First-principles data

Q: What does r2SCAN+rVV10 give for MoHf<sub>4</sub>Se<sub>8</sub>Te<sub>2</sub> (P3m1)?
A: The atomic volume is 25.2 Å^3/atom.

Task: estimate the PET-MAD-S 1.6 (machine-learned potential) result for AlCuAgNi (Pmmm) ((001) in-plane biaxial strain of +1%).
Answer: E(ε) − E(0) 1.550 meV per atom and average in-plane stress (σ<sub>xx</sub> + σ<sub>yy</sub>)/2 (tensile > 0) 1.877 GPa

Task: estimate the PET-MAD-S 1.6+D3(BJ) (machine-learned potential) result for C<sub>5</sub>N<sub>4</sub> (R3c).
Answer: formation energy per atom 0.68 eV per atom

Q: What does SevenNet-l3i5 (machine-learned potential) give for ZnBa<sub>2</sub>O<sub>2</sub>Cl<sub>2</sub> (C2/m)?
A: The atomic volume is 24.6 Å^3/atom.

Q: What does HSE06 give for AlAgSr<sub>2</sub> (P2<sub>1</sub>/m)?
A: The formation energy per atom is -0.21 eV per atom.

Task: estimate the r2SCAN result for MgY2Cu2 (P4/mbm).
Answer: atomic volume 21.6 Å^3/atom
Experimentally, MgY2Cu2 (P4/mbm) has a volume of 21.76 Å³/atom (diffraction).

Task: estimate the DD-RSH-CAM result for ordered Mg<sub>0.5</sub>Cd<sub>0.5</sub>Se<sub>0.5</sub>Te<sub>0.5</sub> (R3m).
Answer: computed band gap E<sub>g</sub> 2.07 eV

Task: estimate the rMS-RPBEl result for CuAuPtSc (Pmmm).
Answer: formation energy per atom -0.64 eV per atom

Task: estimate the HSE06 result for MoW<sub>5</sub>Nb (Fmm2) ((001)-plane biaxial strain: +2.25%, cell clamped out of plane).
Answer: computed band gap E<sub>g</sub> 0.00 eV

Task: estimate the SevenNet-l3i5 (machine-learned potential) result for YNaSSe (R3m) (+3% shear deformation between [0001] and [1-100]).
Answer: E(ε) − E(0) 1.212 meV per atom and σ<sub>shear</sub> 0.535 GPa

Task: estimate the SCAN result for MnCuO<sub>2</sub> (P-1) ((001) in-plane biaxial strain of -2%).
Answer: highest spin magnetic moment among all atomic sites 3.637 Bohr magnetons
Experimentally, unstrained MnCuO2 (triclinic, magnetically ordered, P-1) has an ordered moment of 3.05 μB (powder, for Mn, earlier neutron diffraction).

Q: What does PBEsol give for Zn<sub>3</sub>CoLa (Pm-3m) (under an applied pressure of 15 GPa)?
A: The atomic volume is 16.6 Å^3/atom.